Simulation summary

PET-MAD-S 1.6 (machine-learned potential) run on ordered Sc0.5Al0.5N (space group R3m), uniaxial strain ∥ [0001]: +2% finished: volume = 12.5 Å³ per atom
optB88-vdW run on Cu2AuZn3 (space group P4/mmm), on the lattice of Pt2AuZn3 finished: density of states within about 0.2 eV of the Fermi level = 0.264 states/eV per atom
PBEsol run on Cu2GaBTe4 (space group I-4) (remark: without LO-TO splitting) finished: highest zone-center phonon frequency = 491 cm⁻¹
r²SCAN+D3(BJ) run on CuSeO3 (cupric selenite) (space group P-1), under 6 GPa (remark: not the ground state) finished: net magnetic moment = 0.20 μB per atom [measured: CuSeO3 (Pnma) at ambient pressure: saturation moment per atom = 0.14 μB (powder, magnetometry)]